DFT results

r²SCAN gives Cu2FeMo2O8 [P-1, no. 2] a largest spin moment on one atom of 3.630 μB.
LDA predicts that MoVSe4 [P-6m2, no. 187] (biaxially strained by -1.5% in the (0001) plane) has a largest spin moment on one atom of 0.640 μB.
PBE gives an isolated sheet of CoCl2 (strained +1.2% along both in-plane axes) a largest spin moment on one atom of 2.517 μB, an energy relative to the unstrained cell of 1.614 meV/atom and a mean in-plane stress, positive in tension of 0.579 N/m.
HSE06 gives GdYPt2Pb2 [R3m] a largest spin moment on one atom of 6.983 μB.
LDA+U gives LiVF3 [R-3, no. 148] a largest spin moment on one atom of 2.342 μB.
LDA predicts that NiN6H12O4 [C2/m, no. 12] has a largest spin moment on one atom of 1.430 μB.
PBE gives CdMn2ZnTe4 [R3m, no. 160] a largest spin moment on one atom of 4.296 μB.
r²SCAN predicts that Ba2CaIrO6 [Fm-3m] (+2.4% uniaxial strain along [001]) (remark: not the ground state) has a largest spin moment on one atom of 0.000 μB.
r²SCAN predicts that SrNi2Ga2O7 [C2/c] has a largest spin moment on one atom of 1.900 μB.
Measurements on unstrained Cr2O3 (R-3c) find an ordered moment of 2.48 μB (for Cr, by spherical neutron polarimetry). PBEsol predicts that eskolaite (Cr2O3) (biaxially strained by +2% in the (10-10) plane) has a largest spin moment on one atom of 2.534 μB, an energy relative to the unstrained cell of 7.372 meV/atom and a mean in-plane stress, positive in tension of 6.668 GPa.
PBE gives MgMn5S3Se3 [P3m1, no. 156] (biaxially strained by +1.5% in the (10-10) plane) a largest spin moment on one atom of 4.407 μB, an energy relative to the unstrained cell of 2.203 meV/atom and a mean in-plane stress, positive in tension of 1.033 GPa.
PBEsol gives MgNiTi2O6 [R3, no. 146] (biaxially strained by -1% in the (0001) plane) a largest spin moment on one atom of 1.486 μB, an energy relative to the unstrained cell of 2.519 meV/atom and a mean in-plane stress, positive in tension of -3.946 GPa.